MgZr2O5(001) [Cmcm, orthorhombic], 5.2 Å thick film
functional: PBE
ionization energy: 5.47 eV

Mg4ZnO5 [R-3m], neutral Zn vacancy, 40-atom cell, from the pure elements
functional: LDA
remark: doubtful: it includes the strain energy of another functional's geometry
defect formation energy: 6.32 eV

4H-niobium diselenide, two-dimensional (2D) nanosheet, 2 monolayers
functional: PBE+D3(BJ)
work function: 5.56 eV
measured: NbSe2 (P63/mmc): work function 5.9 eV

Cd2ZnSe3(100) [I-4m2, tetragonal], 8.5 Å thick film
functional: PBE+D3(BJ)
ionization energy: 5.74 eV

BiSb3Se3Te3(010) [Cm, monoclinic], 8.3 Å thick film
functional: HSEsol
calculated smallest direct gap: 1.587 eV

γ-platinum dibismuthide, point defect Va_Bi^{×} (site 2 of 3), 27 atoms per supercell
functional: r2SCAN
density of states within about 0.4 eV of the Fermi level: 0.426 states/eV per atom

Mg2CdHgTe4 [Pm, monoclinic], point defect Te_Hg^{×}, 32 atoms per supercell
functional: r2SCAN
mean outward shift of the defect site's first shell of neighbours: 0.213 Å
largest shift of a host atom: 0.298 Å

ThRh3 [Pm-3m, cubic], point defect Th_Rh^{×}, 32-atom cell, Th-rich growth conditions
functional: PET-OMat-S (machine-learned potential)
defect formation energy: -0.20 eV

NbCu2 [Fd-3m, cubic]
functional: PBEsol
lattice constant a: 6.848 Å

TaPbSe2(11-20) [P-6m2, hexagonal], 3.4 Å thick film
functional: PBE
remark: doubtful: it includes the strain energy of another functional's geometry
surface energy: 0.76 J/m2

RbAuI3(100) [C2/m, monoclinic], 11.7 Å thick film
functional: SCAN
calculated band gap: 0.95 eV
measured: bulk RbAuI3 (distorted double perovskite, monoclinic, C2/m): band gap 1.11 eV (powder absorption spectroscopy)

silicon phosphide, point defect Si_P^{×} (site 1 of 3) in a sheet, 36 atoms per supercell
functional: r2SCAN
remark: doubtful
electron affinity: 4.90 eV

ordered AlAs0.5P0.5 [P-4m2, tetragonal]
functional: GFN1-xTB (tight binding)
energy of mixing from AlAs and AlP in the F-43m structure: -28.21 meV/atom

In3W [Fm-3m, cubic]
functional: PET-OMat-S (machine-learned potential)
remark: doubtful: the cell and its end members may not have kept one structure
energy of mixing from W and In in the Im-3m structure: 889.6 meV/atom

TiW(100) [Cmmm, orthorhombic], 6.3 Å thick film
functional: PBEsol
surface energy: 3.00 J/m2

Nb2WCN2(010) [Amm2, orthorhombic], 17.7 Å thick film
functional: PBE
work function: 3.83 eV